Calculated properties

HSE06 predicts that CaPd2PH (space group Cmcm, orthorhombic) has a calculated VBM–CBM gap of 0.0 eV. r2SCAN predicts that Sc7V8TcO32 (space group C2, monoclinic) has a shear modulus of 43 GPa and an E of 117 GPa. r2SCAN predicts that the (11-23) CaAcAl surface (space group P6_3/mmc, hexagonal) has a work function Φ of 2.9 eV. r2SCAN gives CuGa2AsTe2 (space group I-4m2, tetragonal) a calculated smallest direct gap of 0.35 eV. r²SCAN+rVV10 gives Ga2S3 (space group R-3c) a mean atomic volume of 18 Å³ per atom. In the lab, Ga2S3 (Cc) shows a volume of 21.34 Å³/atom (294 K, diffraction). a search for hops corrected in HSE06 (with a learned potential, which alone relaxed some or all structures) gives CaSn(BO3)2 (space group R-3, rhombohedral) (ion: H, by: interstitial, directions: 3) a HSE06 3D percolation barrier for interstitial H migration of 0.936 eV. r2SCAN predicts that the (100) Eu3HgO surface (space group Pm-3m, cubic) has an Ead (intact NH3, r2SCAN) of -0.56 eV. HSE06 predicts that CaAl2C2 (space group P-3m1, trigonal) has a calculated VBM–CBM gap of 1.6 eV. r2SCAN gives ScGa (space group Pm-3m) an incompressibility of 83 GPa. r²SCAN+rVV10 gives K16GeSi7Se8S16 (space group Cm, monoclinic) a net magnetization of 0.0 μB per atom. r2SCAN gives the (110) facet of ordoñezite (zinc antimonate) a surface formation energy of 1.2 J/m^2. HSEsol gives Mg11Cd4ZnTe16 (space group I-42m, tetragonal) an E_form of -0.9 eV per atom.